Au₂SnSb₂ (gold tin antimonide) (R3̄m, no. 166), (112̄0) surface plane, 8.2 Å film by r2SCAN → mean distance to the nearest neighbour 2.735 Å, distance between the film's outermost nuclei 6.141 Å, shortest distance between two atoms 2.691 Å
TaRhAl2 (P4/mmm) by HSE06 → density of states within about 0.2 eV of the Fermi level 0.251 states/eV per atom
Nb₃WAl₂C₂ (niobium tungsten aluminum carbide) (P3m1, no. 156) by r²SCAN+SOC → density of states within about 0.4 eV of the Fermi level 0.356 states/eV per atom
TaS₂ (tantalum sulfide) (R3̄m, no. 166), vanadium atom occupying a Ta lattice site, 1 in 8 by PET-OMat-S (machine-learned potential) (remark: doubtful: it includes the strain energy of another functional's geometry) → substitution energy 0.42 eV
LaCu₂GaGe (lanthanum copper gallium germanide) (I4mm, no. 107) by HSE06 → density of states within about 0.4 eV of the Fermi level 0.304 states/eV per atom
Ga₃NP₂ (Imm2, no. 44), (010) surface plane, 5.5 Å film by HSEsol → calculated band gap 1.32 eV
MgBrAt (C2/m, no. 12), 2D sheet, 1 layer by HSE06+D3 → electron affinity 2.41 eV
Sc₃InAl₄N₈ (scandium indium aluminum nitride) (Cm, no. 8), Ge atom occupying an Al lattice site (site 4 of 4), 1 in 8 by r²SCAN+D3(BJ) → calculated widest gap near the Fermi level 1.640 eV, calculated gap between filled and empty levels 0.000 eV
Sc6IrAg5 (Immm), Mg substituting for Ag (site 1 of 3), 1 in 10 by PBEsol → density of states within about 0.4 eV of the Fermi level 0.837 states/eV per atom
Ca2RhAl3 (P63/mmc), (10-10) surface, 14.4 Å film by HSE06 → density of states within about 0.2 eV of the Fermi level 0.407 states/eV per atom
In₇P₆Sb (R3m, no. 160), neutral missing P atom (site 2 of 6), 42-atom cell by HSE06 (remark: doubtful: the moment doesn't fit the electron count, so bands are partly filled on this k-mesh) → calculated gap between filled and empty levels 0.000 eV, net spin moment of the cell 1.5 μB, largest spin moment on one atom 0.122 μB
intermetallic IrPt₈ (I4/mmm, no. 139), (001) surface plane, 5.8 Å film by r2SCAN → work function 5.74 eV
SrPbPt₂F₁₂ (strontium lead platinum fluoride) (R3̄m, no. 166) by HSE06 → density 6.872 g/cm³, mean distance to the nearest neighbour 2.036 Å, lattice constant a 7.329 Å, lattice constant c 14.23 Å, mean distance from Pb to its 12 nearest neighbours 2.770 Å, mean distance from Sr to its 12 nearest neighbours 2.733 Å
intermetallic ScRu₃Sn₂ (P3̄m1, no. 164), (101̄0) surface plane, 7.8 Å film by r2SCAN → work function 3.99 eV
YHfCu4 (P4/mmm), (101) surface, 9.3 Å film by HSE06 (remark: doubtful: it includes the strain energy of another functional's geometry) → surface energy 1.83 J/m²
SrAg2GaSi, (100) film, about 9 Å thick (on the ordered crystal's own axes), with Pd for the outermost Ag by PBEsol → density of states within about 0.2 eV of the Fermi level 0.480 states/eV per atom
intermetallic TaAu₅ (P6̄2m, no. 189), (101̄0) surface plane, 17.1 Å film by PBEsol → surface energy 1.52 J/m²
TiNi2Si6 (P-3m1), neutral Ni vacancy, 36-atom cell by r2SCAN → mean outward shift of the defect site's first shell of neighbours -0.079 Å, largest shift of a host atom 0.273 Å
intermetallic Ta₅Mo₂ (R3̄m, no. 166), (0001) surface plane, 6.5 Å film by LDA → work function 3.88 eV
CaZnSn (P63mc) by PET-OMAD-S (machine-learned potential) → volume 22.8 Å³ per atom; vs experiment: volume 23.86 Å³/atom (diffraction)
BaMgY₂O₅ (barium magnesium yttrium oxide) (Immm, no. 71), (100) surface plane, 7.5 Å film by LDA (remark: doubtful: it includes the strain energy of another functional's geometry) → surface energy 1.35 J/m²
WPt5Zn4 (P4/mmm), (101) surface, 8.3 Å film by PBEsol → work function 5.06 eV
intermetallic Ti₂TaMo₃ (P3m1, no. 156), (112̄0) surface plane, 4.5 Å film by r2SCAN → mean distance to the nearest neighbour 2.593 Å, distance between the film's outermost nuclei 2.344 Å, shortest distance between two atoms 2.560 Å
CuBC₄N₄ (P4̄3m, no. 215), Te atom occupying a Cu lattice site, 1 in 4 by PBEsol → substitution energy 3.43 eV
intermetallic TiMo₃ (Fm3̄m, no. 225) by r2SCAN → calculated band gap 0.00 eV
CsCaI₃ (cesium calcium iodide) (R3̄c, no. 167), (101̄0) surface plane, 10.0 Å film by PBEsol → ionization energy 6.09 eV
Mg₄ZnSTeSe₃ (P1, no. 1) by SevenNet-l3i5 (machine-learned potential) → volume 26.8 Å³ per atom
Sn₃Pb₃O₈ (tin lead oxide) (Pm, no. 6) by SevenNet-0 (machine-learned potential) (remark: doubtful: it relaxed to a cell whose proportions differ from the given one's by over 8%) → shear modulus (Hill average) 19.97 GPa, Young's modulus (Hill average) 52.25 GPa, highest zone-centre vibration of the computed cell 485.4 cm⁻¹, energy of mixing from Pb3O4 and Sn3O4 in the Pbam structure 120.8 meV/atom, Poisson's ratio (Hill average) 0.308, longitudinal speed of sound in a polycrystal 3.098 km/s
Sc₅Si₂Te (Fmmm, no. 69), neutral Si antisite on the Te site, 32-atom cell by SCAN → density of states within about 0.4 eV of the Fermi level 1.131 states/eV per atom
CsAlSe2 (Ama2), (110) surface, 11.0 Å film by N12-SX → calculated smallest direct gap 3.329 eV
Li₄V₄Os₄Sn₃Pb (P4̄3m, no. 215) by HSE06 → volume 14.8 Å³ per atom
PdTe (palladium telluride) (R3m, no. 160), (112̄0) surface plane, 16.6 Å film by r2SCAN → surface energy 0.44 J/m²